crystal, symmetry, system, theory, computed band gap E_g [eV], observed
triclinic Co2Pt3NiAu2 intermetallic, "P-1, #2", -, HSE06, 0.00, -
La4Cu4S7O, R3m, -, evGW0@PBEsol, 2.60, -
monoclinic lead tin sulfide (Pb3SnS4), "C2/m, #12", "(010) slab, d_slab = 10.4 Å", r²SCAN+SOC, 0.00, -
hexagonal CoS(10-10) surface, -, d_slab = 5.7 Å, HSE06, 0.00, -
trigonal magnesium lead tin selenide (MgPbSnSe3), "P3m1, #156", "(11-20) slab, d_slab = 6.2 Å", GW (G0W0@r²SCAN), 1.50, -
trigonal SiBiTe3, "P-31m, #162", "two-dimensional structure, 1-layer slab", r²SCAN+rVV10, 1.71, bulk SiBiTe3 (R-3): band gap 0.25 eV (infrared absorption edge)
cubic Po3Se, "Im-3m, #229", -, HSE06, 0.00, -
PuAs, Fm-3m, -, HSE06, 0.00, -
tetragonal barium gold indium germanide (BaAuIn2Ge), "I4mm, #107", "(100) slab, d_slab = 7.0 Å", HSE06, 0.00, -
cubic YPtPdIn intermetallic, "F-43m, #216", "(110) slab, d_slab = 4.7 Å", HSEsol, 0.00, -
Ta2W3Si10, C2/m, -, r2SCAN, 0.00, -
rhombohedral ordered Ba0.8Ca0.2Te(11-20) surface, "R-3m, #166", d_slab = 7.2 Å, r2SCAN, 1.32, -
trigonal Al4P2AsSb(11-20) surface, "P3m1, #156", d_slab = 8.0 Å, BEEF-vdW, 1.42, -
orthorhombic zirconium niobium carbide (ZrNb2C2), "Immm, #71", "(100) slab, d_slab = 9.7 Å", HSEsol, 0.00, -
orthorhombic La4As2TeS(110) surface, "Imma, #74", d_slab = 9.2 Å, HISS, 0.00, -
monoclinic W2Ga2Al7 intermetallic, "C2/m, #12", "(010) slab, d_slab = 4.1 Å", PBEsol, 0.00, -
hexagonal Sc3RuGa2Al3 intermetallic, "P-62m, #189", "(10-10) slab, d_slab = 5.7 Å", HSEsol, 0.00, -
monoclinic Cd2Sn2PSb3, "C2, #5", -, LDA, 0.00, -
Hf3Zn2In intermetallic, -, "slab cut parallel to the (101) plane, approximately 12 Å in thickness, {301}-oriented with respect to the parent tetragonal axes", HSE06, 0.00, -
Pd2Ga2Al intermetallic, -, "slab cut parallel to the (10-10) plane, film thickness ~11 Å, plane indexed on the ordered lattice", TM, 0.00, -
MgAl2GeO6, C2/c, "(100) surface, 7.9 Å film", HSE06, 4.90, -
ZrNiBi, F-43m, "(110) surface, 6.6 Å film", HSE06, 0.00, -
BeZn4S5, I-4m2, "(100) surface, 3.7 Å film", HSE06, 4.08, -
rhombohedral strontium cerium nitride (SrCeN2), "R-3m, #166", "(11-20) slab, d_slab = 10.8 Å", PBEsol, 0.88, -
IrCo2Ni2Al5, P4mm, "(110) surface, 8.2 Å film", MS-B86bl, 0.00, -
tetragonal MgVRu2 intermetallic, "P4/mmm, #123", "(110) slab, d_slab = 8.4 Å", PBEsol, 0.00, -
rhombohedral Mg3HgTe3Se, "R3m, #160", -, PBEsol, 1.12, -
monoclinic FeCo2 intermetallic, "C2/m, #12", "(110) slab, d_slab = 6.8 Å", HSE06, 0.00, -
KCrS2, P-3m1, -, PBEsol, 1.06, -
La2Zn2SiGe, C2/m, -, r²SCAN+SOC, 0.00, -
Cu3AgHf2P4, Cm, -, HSE06, 0.00, -
trigonal Sr2Ag2PBi(11-20) surface, "P3m1, #156", d_slab = 6.9 Å, r2SCAN, 1.31, -